DFT results

wurtzite BeO (uniaxially strained by +3% along [0001], zero transverse strain) was studied in PBEsol (remark: without LO-TO splitting), where its highest optical phonon frequency at Γ equals 852 1/cm. Measurements on unstrained BeO (bromellite, P63mc) find a highest zone-centre phonon of 1097 cm⁻¹ (Raman). Within LDA, In2SSe (space group R3m, #160) (+0.75% [0001] uniaxial strain) (remark: without LO-TO splitting) is found to have a highest optical phonon frequency at Γ of 272 1/cm. Within Stillinger-Weber (force field), CdHgZnTe3 (space group P3m1) (remark: without LO-TO splitting) is found to have a highest optical phonon frequency at Γ of 263 1/cm. Within MACE-MPA-0 (machine-learned potential), NbW (space group Cmmm, #65) (remark: without LO-TO splitting) is found to have a highest optical phonon frequency at Γ of 208 1/cm. Within rSCAN, cubic F2Sr (+2% isotropic strain within the (110) plane) (remark: doubtful; without LO-TO splitting) is found to have a highest optical phonon frequency at Γ of 285 1/cm. Measurements on unstrained F2Sr (fluorite, Fm-3m) find a highest zone-centre phonon of 383 cm⁻¹ (300 K). PtS7SeSn3 (space group R3m, #160) (uniaxially strained by +1% along [0001], zero transverse strain) was studied in PBEsol (remark: without LO-TO splitting), where its highest optical phonon frequency at Γ equals 334 1/cm. Within PET-OMAD-S (machine-learned potential), delafossite CuInO2 (+0.75% isotropic strain within the (0001) plane) (remark: without LO-TO splitting) is found to have a highest optical phonon frequency at Γ of 648 1/cm. Measurements on unstrained CuInO2 (3-layer polytype, R-3m) find a highest zone-centre phonon of 678 cm⁻¹ (powder, Raman). O2Zr (space group Pca21, #29) (-0.5% isotropic strain within the (001) plane) was studied in PET-OMAD-S (machine-learned potential) (remark: without LO-TO splitting), where its highest optical phonon frequency at Γ equals 707 1/cm. As measured, unstrained O2Zr (monoclinic, P21/c) has a highest zone-centre phonon of 753 cm⁻¹ (powder, Raman spectroscopy). SiTeZr (space group P4/nmm, #129) (-3% [110] uniaxial strain) was studied in LDA (remark: without LO-TO splitting), where its highest optical phonon frequency at Γ equals 338 1/cm. Within GFN1-xTB (tight binding), MoS4W (space group P-6m2, #187) (remark: doubtful: it relaxed to a cell whose proportions differ from the given one's by over 8%; without LO-TO splitting) is found to have a highest optical phonon frequency at Γ of 445 1/cm. Within EAM (force field), TaW (space group Cmmm) (-2.4% biaxial strain in the (100) plane) (remark: without LO-TO splitting) is found to have a highest optical phonon frequency at Γ of 205 1/cm. Within SevenNet-0 (machine-learned potential), MgNb2O6 (space group P42/mnm, #136) (remark: without LO-TO splitting) is found to have a highest optical phonon frequency at Γ of 813 1/cm. In experiments on MgNb2O6 (Pbcn), the highest zone-centre phonon is 906.8 cm⁻¹ (powder, doped, Raman). Pb3S2Se2Sn (space group Pmmm, #47) was studied in r2SCAN (remark: without LO-TO splitting), where its highest optical phonon frequency at Γ equals 197 1/cm. Within PBE+D3(BJ), Se (space group P3121, #152) (+0.75% isotropic strain within the (0001) plane) (remark: without LO-TO splitting) is found to have a highest optical phonon frequency at Γ of 204 1/cm. In experiments on unstrained Se (trigonal, P3121), the highest zone-centre phonon is 237 cm⁻¹ (A1 mode, Raman scattering). Within SevenNet-0 (machine-learned potential), HfMoO4 (space group P21/c, #14) (remark: without LO-TO splitting) is found to have a highest optical phonon frequency at Γ of 691 1/cm. Within r2SCAN, CrSi2 (space group P6422) (remark: without LO-TO splitting) is found to have a highest optical phonon frequency at Γ of 490 1/cm. Experimentally, CrSi2 (P6422) has a highest zone-centre phonon of 456 cm⁻¹ (single crystal, 295 K, circularly polarised Raman).